Calculated properties

TaI4Br (C2/m) by r2SCAN+D4 => magnetic moment per atom 0.00 μB/atom
BeZr$_{2}$ (I4/mmm, no. 139) by PBE => magnetic moment per atom 0.00 μB/atom
SnGe$_{8}$Si (Cm, no. 8) by r2SCAN => D$_{calc}$ 5.12 g/cm³, energy above the lowest-energy combination of other phases 26 meV atom⁻¹, E$_{coh}$ 3.87 eV per atom
RbPd2Ge2 (I4/mmm) by r2SCAN => magnetic moment per atom 0.00 μB/atom
LiMg2InTe4 (I-4) by HSEsol => computed band gap 2.40 eV
MnF$_{3}$ (C2/c, no. 15) by r2SCAN+U => mean atomic volume 12.6 Å³ per atom; vs experiment: volume 12.55 Å³/atom (diffraction)
WF$_{3}$ (Pm-3m, no. 221) by r2SCAN+U => magnetic moment per atom 0.00 μB/atom
elpasolite ScNaCs$_{2}$Br$_{6}$ (Fm-3m, no. 225) by r2SCAN+rVV10 => D$_{calc}$ 4.09 g/cm³, energy above the lowest-energy combination of other phases -13 meV atom⁻¹
NaNO$_{3}$ (C222$_{1}$, no. 20) by r2SCAN => mean atomic volume 13.0 Å³ per atom; vs experiment: NaNO3 (R-3c): volume 12.48 Å³/atom (293 K, diffraction)
Li$_{2}$SiSe$_{3}$ (Cmc2$_{1}$, no. 36) by the RPA on the volume (on PBEsol's orbitals) => RPA atomic volume 22.72 Å³ per atom
RbNaFe2O4 (Pc) by PBE => D$_{calc}$ 3.74 g/cm³, E$_{coh}$ 4.50 eV per atom
Mo$_{2}$FeRbO$_{8}$ (P-3, no. 147) by r2SCAN => D$_{calc}$ 3.73 g/cm³, energy above the lowest-energy combination of other phases -7 meV atom⁻¹, E$_{coh}$ 5.37 eV per atom
Rh$_{4}$CsP$_{12}$ (Im-3, no. 204) by PBE => magnetic moment per atom 0.00 μB/atom
Rb4OBr2 (I4/mmm) by r2SCAN+rVV10 => bulk modulus 17 GPa
ReCeSi (P4/nmm, no. 129) by PBE => D$_{calc}$ 9.58 g/cm³, energy above the lowest-energy combination of other phases 86 meV atom⁻¹, E$_{coh}$ 6.01 eV per atom, Fermi-level density of states 1.54 per eV per atom
ScK$_{3}$Cl$_{6}$ (P2$_{1}$/c, no. 14) by r2SCAN+rVV10 => formation enthalpy -2.42 eV per atom
BeSiO$_{6}$S (P2$_{1}$2$_{1}$2$_{1}$, no. 19) by r2SCAN => formation enthalpy -2.24 eV per atom
OsAsTe (F-43m, no. 216) by r2SCAN => computed band gap 0.27 eV
TlCa2LuO5 (C2/m) by HSE06 => computed minimum direct band gap 2.91 eV
MnVB (Cmcm, no. 63) by r2SCAN => mean atomic volume 10.5 Å³ per atom
Nd$_{3}$Li$_{5}$C$_{2}$ (P4/mmm, no. 123), compare: mixture by RPBE against the same mixture => RPBE reaction energy for formation from the competing phases 20 meV atom⁻¹
Ni$_{4}$CeB (P6/mmm, no. 191), no spin by r2SCAN => bulk modulus 174 GPa
RbSbTe$_{2}$ (R-3m, no. 166) by r2SCAN+rVV10 => energy released on O$_{2}$ uptake 4.58 eV per molecule, gravimetric O$_{2}$ uptake in the first step 2.5 %
AgBaP (P6$_{3}$/mmc, no. 194) by r2SCAN => mean atomic volume 26.2 Å³ per atom; vs experiment: volume 25.76 Å³/atom (diffraction)